Formula & Symmetry & Case & Theory & Result & observed \\
\hline
hexagonal ordered Ba0.5Ca0.5S & P6_3/mmc & - & N12 & lowest optical phonon at the zone centre (negative if imaginary) 64.34 cm⁻¹; mean electronic relative permittivity 4.924; long-wavelength refractive index (mean over directions) 2.219; birefringence (extraordinary less ordinary index) 0.087 & - \\
monoclinic ordered Mg0.5Cd0.25Zn0.25Se0.75S0.25 & Cm & - & PBEsol & mean electronic relative permittivity 5.716; long-wavelength refractive index (mean over directions) 2.391 & - \\
delafossite ScCuO2 & R-3m & -0.8% uniaxial strain along [1-100] & r2SCAN+D3(BJ)-ATM & calculated smallest direct gap 2.450 eV & unstrained ScCuO2 (3-layer polytype, R-3m): optical gap 3.88 eV (powder, UV-vis absorption spectra) \\
orthorhombic GeHfO4 & C222_1 & - & PBEsol & formation energy -2.44 eV/atom & - \\